First-principles data

When CoB (Pnma) is measured, the volume is 7.86 Å³/atom (diffraction).
Q: What does r²SCAN give for tetragonal CoB (cobalt monoboride) (I4₁/amd)?
A: The volume is 8 Å³/atom.

Task: estimate the GAM result for tetragonal Cs₂NbSeCl₅ (I4mm).
Answer: mean electronic dielectric constant ε∞ 3.194 and zero-frequency electronic refractive index (directional average) 1.787

Task: estimate the r²SCAN result for a neutral Al-on-As antisite (site 4 of 4) in Ga3Al2PAs4 (P1) (30-atom cell).
Answer: calculated largest energy gap near the Fermi level 0.964 eV and calculated energy gap between occupied and unoccupied states 0.000 eV

Q: What does r2SCAN+D3(BJ)-ATM give for the (010) face of monoclinic FrRbO₄ (C2/m) (8.5 Å thick film)?
A: The surface formation energy is 0.3 J/m2.

In experiments on SrFe2P2 (I4/mmm), the band gap is 0 eV (a metal, no gap).
Task: estimate the HSE result for SrFe2P2 (I4/mmm).
Answer: calculated electronic band gap 0.0 eV

Q: What does HSE03 give for neutral antisite Al on the Pt sublattice (Al_Pt) in rhombohedral Sc₂Pt₃Al (R-3m) (24-atom host supercell)?
A: The average DOS within approximately ±0.4 eV of the Fermi level is 0.408 states/eV per atom.

Q: What does r2SCAN+D3(BJ)-ATM+SOC give for tetragonal LaIrRhAs₂ (P4/nmm)?
A: The average DOS within approximately ±0.2 eV of the Fermi level is 0.673 states/eV per atom.

Q: What does HSE give for an Al-on-Ga substitution (Al_Ga) (site 3 of 4) in tetragonal Mg₂ZnGa₉ (P4/mmm) (1/18 substitution) (remark: doubtful: it includes the strain energy of another functional's geometry)?
A: The substitution energy E_sub is 0.1 eV.

Q: What does DFT-LDA give for the (100) face of tetragonal ordered GaP₀.₈Sb₀.₂ (I-4) (17.6 Å thick film) (remark: doubtful: it includes the strain energy of another functional's geometry)?
A: The surface formation energy is 1.2 J/m2.

Task: estimate the r²SCAN result for a Br-on-O substitution (Br_O) (4-fold site) in orthorhombic Zr₃GeO₈ (Fmm2) (1/16 substitution).
Answer: calculated largest energy gap near the Fermi level 2.893 eV and calculated energy gap between occupied and unoccupied states 0.724 eV

Task: estimate the HSE result for tetragonal Cs₂TeI₄ (I4/mmm).
Answer: cell parameter a 8.687 Å, cell parameter along the c axis 10.31 Å, crystal density 3.845 g/cm3, average distance from each atom to its closest neighbor 3.268 Å and minimum distance between any two atoms 2.971 Å

Q: What does HSE give for monoclinic ordered Mg₀.₅Cd₀.₂₅Zn₀.₂₅O (Cm)?
A: The volume is 13 Å³/atom.

Q: What does GGA-PBEsol give for neutral antisite Cu on the Pd sublattice (Cu_Pd) (site 3 of 3) in monoclinic Pd₅CuGa₆ (C2/m) (pure-element reservoirs, 36-atom supercell)?
A: The ΔEf is 1.1 eV.

Task: estimate the r²SCAN result for the (110) face of cubic ScAgCuIn (F-43m) (6.9 Å thick film).
Answer: surface formation energy 1.2 J/m2

Task: estimate the GGA-PBEsol result for orthorhombic FeSbO₄ (iron antimonate) (Cmmm) (remark: doubtful: it relaxed to a cell whose proportions differ from the given one's by over 8%).
Answer: net magnetization 0.7 μB/atom

Task: estimate the r²SCAN result for a (101) film of Y5RuAg4 (about 10 Å thick (on the ordered crystal's own axes), with Cu for the outermost Ag).
Answer: E_vac − EF 3.4 eV

Task: estimate the r²SCAN result for the (110) face of tetragonal ScRh₄ (I4/m) (12.9 Å thick film).
Answer: average DOS within approximately ±0.2 eV of the Fermi level 1.236 states/eV per atom

Task: estimate the MACE-MPA-0 (machine-learned potential) result for a Sc-on-Ti substitution (Sc_Ti) in rhombohedral TiMo₄ (R-3m) (1/7 substitution).
Answer: substitution energy E_sub 0.9 eV

Q: What does r²SCAN give for a Pt-on-Al substitution (Pt_Al) (site 1 of 2) in D022 vanadium trialuminide (I4/mmm) (1/27 substitution)?
A: The substitution energy E_sub is -0.1 eV.

Q: What does mBEEF give for the (110) face of tetragonal Ti₂TaSn (P4/mmm) (7.2 Å thick film) (remark: doubtful: it includes the strain energy of another functional's geometry)?
A: The surface formation energy is 1.7 J/m2.

Q: What does PET-OMAD-S+D3(BJ) (machine-learned potential) give for a sheet of monoclinic Hf₃PtSe₈ (C2/m) (2-layer slab)?
A: The cleaving energy is 0.7 J/m2.

Task: estimate the GGA-PBEsol result for the (001) face of TiSi2-type RuAl₂ (8.8 Å thick film).
Answer: surface formation energy 2.1 J/m2

Q: What does r²SCAN give for Si substituting for As (next to 1 Al and 3 Ga) in Ga5Al3As8 (P-4m2) (1 in 32)?
A: The cell parameter a is 8.017 Å, the cell parameter along the c axis is 5.675 Å, the average distance from the impurity site to the 4 nearest atoms is 2.393 Å and the change in average atomic volume is -0.024 %.

Task: estimate the mBEEF result for monoclinic ordered Mg₀.₅Cd₀.₅S (Cm).
Answer: formation energy -1.2 eV per atom

Q: What does r²SCAN give for V6AlFeN2 (Amm2)?
A: The incompressibility is 226 GPa.

Task: estimate the r²SCAN result for the (010) surface of Ti2WCo3Ge3 (Amm2) (5.2 Å film).
Answer: net magnetization 0.6 μB/atom

Task: estimate the r²SCAN result for the (10-11) surface of Ni3Sn4 (R-3m) (10.5 Å film).
Answer: E_vac − EF 4.5 eV

Q: What does r2SCAN+D3(BJ)-ATM give for InGeS3 (C2/m)?
A: The calculated electronic band gap is 0.9 eV.

Q: What does GGA-PBEsol give for orthorhombic SrPtO₃ (Cmcm)?
A: The incompressibility is 160 GPa.

Task: estimate the r2SCAN+rVV10 result for the (010) face of orthorhombic Ti₂VSi₂Ge (Cmmm) (8.6 Å thick film).
Answer: surface formation energy 1.3 J/m2

Q: What does r2SCAN+D3(BJ) give for neutral antisite In on the P sublattice (In_P) (site 2 of 3) in trigonal ordered InP₀.₅Sb₀.₅ (P3m1) (pure-element reservoirs, 36-atom supercell) (remark: doubtful: it includes the strain energy of another functional's geometry)?
A: The ΔEf is 1.8 eV.

Q: What does WC give for the (001) surface of KBr3 (P-1) (21.0 Å film) (remark: doubtful: it includes the strain energy of another functional's geometry)?
A: The surface formation energy is 0.1 J/m2.